Simulation summary

GGA-PBEsol gives CdHgS2 (P3m1) (at 2 GPa) a lattice constant a of 4.107 Å, a lattice constant c of 6.677 Å, a density of 6.421 g/cm³, a mean distance to the nearest neighbour of 2.508 Å, a shortest distance from S to its first shell of neighbours of 2.501 Å and a longest distance from S to its first shell of neighbours of 2.524 Å.
As measured, TaN (P-6m2) has a volume of 10.78 Å³/atom (diffraction). r²SCAN gives WC-type tantalum mononitride a volume of 10.8 Å³/atom.
r²SCAN gives lithium carbodiimide (I4/mmm, No. 139) (-1.5% biaxial strain in the (001) plane) a hole mass (harmonic mean over directions) of 1.113 m_e, an energy relative to the unstrained cell of 1.810 meV/atom and a mean in-plane stress, positive in tension of -0.942 GPa.
Experimentally, K2S (Fm-3m) has a volume of 33.65 Å³/atom (diffraction). GGA-PBEsol predicts that antifluorite potassium sulphide has a volume of 32.6 Å³/atom.
As measured, ScPt3 (Pm-3m) has a volume of 15.45 Å³/atom (diffraction). r²SCAN predicts that Cu3Au-type ScPt3 has a volume of 15.7 Å³/atom.
PET-OMAD-S (machine-learned potential) gives Ga2AlP3 (I-4m2, No. 119) an elastic constant C44 of 57.06 GPa, a Poisson's ratio (Hill average) of 0.268, a Vickers hardness (empirical estimate) of 6.628 GPa, a longitudinal speed of sound in a polycrystal of 6.245 km/s, a transverse speed of sound in a polycrystal of 3.517 km/s and an elastic Debye temperature of 427.6 K.
In experiments on NaCl (Fm-3m), the band gap is 9.0 eV (approximate, optical absorption). GW (G0W0@PBE) gives rock-salt NaCl (Fm-3m, No. 225) a computed band gap of 8.08 eV.
In experiments on unstrained ZnGeN2 (Pna21), the volume is 11.40 Å³/atom (diffraction). MACE-MPA-0 (machine-learned potential) gives ZnGeN2 (R-3m) (-0.5% biaxial strain in the (0001) plane) a volume of 10.0 Å³/atom.
As measured, PbF2 (Fm-3m) at ambient pressure has a volume of 17.46 Å³/atom (diffraction). GGA-PBEsol predicts that cubic lead(II) fluoride (at 5 GPa) has a volume of 16.1 Å³/atom.
r²SCAN predicts that full-Heusler TiRu2Al has a volume of 13.9 Å³/atom.
Measurements on LuAsO4 (I41/amd) find a volume of 12.53 Å³/atom (diffraction). DFT-LDA gives zircon-type lutetium arsenate a volume of 12.3 Å³/atom.
GGA-PBEsol gives Sr2H2BrCl (P4mm) a density of 4.060 g/cm³, a mean distance to the nearest neighbour of 2.678 Å, a mean distance from Cl to its 9 nearest neighbours of 3.142 Å and a mean distance from Br to its 9 nearest neighbours of 3.188 Å.
WC gives GaAl2P3 (I-4m2, No. 119) (+1.6% uniaxial strain along [001]) an electron effective mass of 0.34 m_e.
When AlAs (F-43m) is measured, the band gap is 2.2 eV (0 K). GW (G0W0@PBE) predicts that zinc-blende aluminum arsenide has a computed band gap of 2.02 eV.
Experimentally, unstrained GeO2 (rutile, P42/mnm) has a band gap of 4.68 eV. GGA-PBE gives tetragonal germania (-3.6% biaxial strain in the (001) plane) a computed band gap of 1.15 eV.
GGA-PBEsol predicts that rock-salt LuS (Fm-3m) has a density of states within about 0.4 eV of the Fermi level of 0.377 states/eV per atom.
In the lab, TaC (fcc, Fm-3m) at ambient pressure shows a resistivity of 30 μΩ cm (293 K). r²SCAN gives rock-salt TaC (Fm-3m) (at 12 GPa) a resistivity at 300 K of 16.2 μΩ cm.
PET-MAD-S 1.6 (machine-learned potential) gives 2H-aluminum nitride (-1% biaxial strain in the (0001) plane) an energy relative to the unstrained cell of 2.971 meV/atom and a mean in-plane stress, positive in tension of -4.666 GPa.
MACE-MPA-0 (machine-learned potential) predicts that NbRuNiAl (P4mm, No. 99) has an elastic constant C44 of 69.51 GPa, a Poisson's ratio (Hill average) of 0.362, a longitudinal speed of sound in a polycrystal of 5.783 km/s, a transverse speed of sound in a polycrystal of 2.690 km/s and an elastic Debye temperature of 371.6 K.
PET-MAD-S 1.6 (machine-learned potential) gives magnesium germanium nitride (R-3m, No. 166) (remark: without LO-TO splitting) a highest zone-center phonon of 734 cm-1.
When unstrained CdS (zincblende, F-43m) is measured, the band gap is 2.4 eV (300 K, direct). GGA-PBE gives zinc-blende cadmium sulphide (F-43m, No. 216) (+4.5% biaxial strain in the (001) plane, other dimensions held) a computed band gap of 0.76 eV.
GGA-PBEsol predicts that CsCl-type ZnAu (remark: without LO-TO splitting) has a highest zone-center phonon of 144 cm-1.
When CoSi2 (Fm-3m) is measured, the Debye temperature is 520 K (calorimetric, low-temperature specific heat). GGA-PBEsol gives fluorite-type cobalt disilicide (Fm-3m, No. 225) a Poisson's ratio (Hill average) of 0.317, a longitudinal speed of sound in a polycrystal of 7.732 km/s, a transverse speed of sound in a polycrystal of 4.005 km/s and an elastic Debye temperature of 575.2 K.
GGA-PBE predicts that AlB2-type magnesium diboride has a density of states within about 0.2 eV of the Fermi level of 0.234 states/eV per atom and a mean Fermi velocity of 8.304 10⁵ m/s.
PET-MAD-S 1.6 (machine-learned potential) predicts that Li8TeO3 (Pm-3m, No. 221) (remark: doubtful: the cell is unstable against strain in DFT) has a shear modulus (Hill average) of 16.89 GPa, a Young's modulus (Hill average) of 45.89 GPa, a Poisson's ratio (Hill average) of 0.358, a longitudinal speed of sound in a polycrystal of 5.240 km/s, a transverse speed of sound in a polycrystal of 2.463 km/s and an elastic Debye temperature of 365.8 K.
Measurements on CsCl (Pm-3m) find a volume of 35.04 Å³/atom (diffraction). GGA-PBEsol predicts that B2 cesium chloride has a volume of 33.7 Å³/atom.
As measured, unstrained PbSe (Fm-3m) has a volume of 28.67 Å³/atom (298 K, diffraction). WC predicts that B1 lead(II) selenide (+0.75% biaxial strain in the (001) plane) has a volume of 28.7 Å³/atom.
PBE+D3(BJ) predicts that BaAlGeH (P3m1, No. 156) (at 2 GPa) has a lowest optical phonon at the zone centre (negative if imaginary) of 118.2 cm⁻¹.
PBE0@PBE gives pyrite-type ruthenium diselenide a computed smallest direct gap of 1.756 eV.
GGA-PBE predicts that WMoCAl (P3m1, No. 156) has a density of states within about 0.2 eV of the Fermi level of 0.617 states/eV per atom and a mean Fermi velocity of 3.326 10⁵ m/s.
GGA-PBEsol gives cubic potassium bismuthide a bulk modulus of 13 GPa.
GGA-PBEsol predicts that ZrVGe2 (P4/mmm, No. 123) has a density of 6.732 g/cm³, a mean distance to the nearest neighbour of 2.598 Å, a lattice constant a of 3.694 Å, a lattice constant c of 5.195 Å and a mean distance from the Ge site to its 6 nearest neighbours of 2.607 Å.